First-principles data

r2SCAN gives Mn3Ru in P4/mmm a ΔH$_{f}$ of -0.2 eV/atom.
HSE06+D3 predicts that rhombohedral BiB$_{3}$O$_{3}$S$_{3}$ in R3, no. 146 has a ΔH$_{f}$ of -1.4 eV/atom.
r2SCAN gives skutterudite FeSb$_{3}$ a ΔH$_{f}$ of 0.0 eV/atom.
r2SCAN+U+rVV10 predicts that rhombohedral MnPoBr$_{6}$ in R-3, no. 148 has a ΔH$_{f}$ of -0.7 eV/atom.
r2SCAN gives orthorhombic La$_{2}$NCl$_{3}$ in Ibam, no. 72 a ΔH$_{f}$ of -2.6 eV/atom.
r2SCAN+rVV10 predicts that tetragonal V$_{4}$SeS$_{8}$I$_{4}$ in P4/nmm, no. 129 has a ΔH$_{f}$ of -0.7 eV/atom.
r2SCAN gives cubic Ru$_{2}$BeSi (ruthenium beryllium silicide) in Fm-3m, no. 225 a ΔH$_{f}$ of -0.6 eV/atom.
r2SCAN+rVV10 gives RbBrO3 in R3m a ΔH$_{f}$ of -0.7 eV/atom. Measurements on it find a formation enthalpy of -367.3 kJ/mol, or -0.7613 eV/atom (298.15 K, National Bureau of Standards evaluation of thermochemical measurements).